Computed values

DFT-PBEsol predicts that Fe4Pt3Pd2 (C2/m, No. 12) (remark: without LO-TO splitting) has a top zone-centre optical mode of 246 1/cm.
rVV10 gives HfTi2B4 (Immm, No. 71) a mean density of states in a window of roughly ±0.4 eV centred on EF of 0.376 states/eV per atom.
DFT-PBEsol gives a neutral Si vacancy (VSi) (site 3 of 3) in Hf3Co2Ni4Si6 (C2/m, No. 12) (supercell size: 45 atoms) a mean density of states in a window of roughly ±0.4 eV centred on EF of 0.657 states/eV per atom, a total magnetization of the cell of 0.000 μ_B and a maximum spin magnetic moment on a single atom of 0.000 μ_B.
DFT-HSE06 gives Zn substituting for Cr in rock-salt CrN (Fm-3m) (1 in 16) (remark: not the ground state) a mean density of states in a window of roughly ±0.4 eV centred on EF of 0.208 states/eV per atom, a DOS spin polarization near EF of 99.72 %, a total magnetization of the cell of 44 μ_B and a maximum spin magnetic moment on a single atom of 2.672 μ_B.
HSE06+D3(BJ) gives a neutral C vacancy in ZnC (P-3m1) (36-atom cell) (remark: doubtful) a mean density of states in a window of roughly ±0.4 eV centred on EF of 0.172 states/eV per atom.
DFT-r2SCAN predicts that Sn on the vanadium site (Sn_{V}) in Hf2VIn (P4/mmm, No. 123) (substitution level 1/8) has a mean density of states in a window of roughly ±0.4 eV centred on EF of 0.594 states/eV per atom, a DOS spin polarization near EF of -48.91 %, a total magnetization of the cell of 9.675 μ_B and a maximum spin magnetic moment on a single atom of 2.021 μ_B.
DFT-r2SCAN gives the (010) surface plane of Hf6CoPd2 (Amm2, No. 38) (13.7 Å thick) a surface energy γ of 1.56 J/m^2.
DFT-PBEsol gives the (10-10) surface plane of Nb2V3Al (P63/mmc, No. 194) (4.2 Å thick) a workfunction of 3.67 eV.
PET-MAD-S 1.6 (machine-learned potential) predicts that TaNb4Se4 (I4/m, No. 87) has a stiffness matrix element C44 of 73.03 GPa, a highest Γ-point phonon frequency of the simulation cell of 252.6 1/cm, a mixing enthalpy with respect to I4/m Nb5Se4 and I4/m Ta5Se4 of -19.03 meV/atom, a Poisson's ratio (Hill) of 0.275, a longitudinal sound velocity vl (polycrystalline) of 4.638 km s⁻¹ and a transverse sound velocity vt of the polycrystalline aggregate of 2.585 km s⁻¹.
MACE-MPA-0 (machine-learned potential) predicts that the (001) surface plane of Zr3Zn2O (P4132, No. 213) (7.2 Å thick) has a surface energy γ of 1.69 J/m^2.
HISS predicts that Te substituting for I in a sheet of AcFI2 (1 in 18) has an ionisation energy of 6.93 eV.
DFT-PBEsol predicts that B substituting for C (site 1 of 2) in beta-Nb2C (P-31m) (16.7% B) has a mean density of states in a window of roughly ±0.4 eV centred on EF of 0.552 states/eV per atom.
DFT-r2SCAN gives Si on the Sb site (SiSb) in Ag3SbTe4 (Pmn21, No. 31) (substitution level 1/4) a cell parameter a of 8.924 angstrom, a b-axis lattice constant of 7.796 angstrom, a lattice parameter c of 7.455 angstrom, a ⟨d⟩ from the doped site to its 4 NNs of 2.541 angstrom and a relative change in mean atomic volume of -2.281 %.
DFT-PBEsol gives W on the Bi site (WBi) in Sc4BiTe2Se (P2/m, No. 10) (substitution level 1/4) a mean density of states in a window of roughly ±0.4 eV centred on EF of 0.584 states/eV per atom.
rMS-RPBEl predicts that a neutral Zn vacancy in Nb2Zn3Ga (R-3m) (24-atom cell) has a mean density of states in a window of roughly ±0.4 eV centred on EF of 0.522 states/eV per atom.
DFT-HSE06 gives stannite Cu2FeSnS4 (remark: not the ground state; doubtful) a calculated Eg of 0.77 eV. In experiments on it, the band gap is 1.39 eV (tetragonal stannite, powder, UV-Vis-NIR absorption).
DFT-r2SCAN predicts that Hg on the Al site (HgAl) in rhombohedral LaAlO3 (R-3c, No. 167) (substitution level 1/14) (remark: doubtful) has a ΔE_sub of 11.52 eV.
DFT-PBEsol predicts that the (101) surface of GdFe2B2 (I4/mmm) (13.4 Å film) has an average nearest-neighbor distance of 2.110 angstrom, a height difference between the highest and lowest nuclei in the film of 11.57 angstrom and a closest atom–atom distance of 1.929 angstrom.
DFT-r2SCAN predicts that YScC3N6 (Cm, No. 8) has a bulk modulus K of 117 GPa.
r²SCAN-L gives a neutral Zn vacancy (VZn) in Sc4RhZnGa2 (R-3m, No. 166) (32-atom supercell, referenced to the pure elements) (remark: doubtful: it includes the strain energy of another functional's geometry) an E_form of 1.25 eV.
PET-OMAD-S (machine-learned potential) gives a neutral N vacancy (VN) (next to 6 Zr) in HfZr3N2 (P-3m1, No. 164) (36-atom supercell, referenced to the pure elements) an E_form of 4.41 eV.
DFT-HSE06 gives Ca2In3 (Fdd2, No. 43) a mean density of states in a window of roughly ±0.4 eV centred on EF of 0.373 states/eV per atom.
MACE-MPA-0 (machine-learned potential) predicts that SrScHfPt2 (I-4m2) has a lowest zone-center optical phonon frequency (negative if imaginary) of 75.87 1/cm.
DFT-PBEsol predicts that Ag on the Lu site (AgLu) in M-type LuTaO4 (C2/c, No. 15) (12.5% Ag substitution) has a calculated maximum gap around the Fermi energy of 3.249 eV and a calculated energy gap between occupied and unoccupied states of 0.346 eV.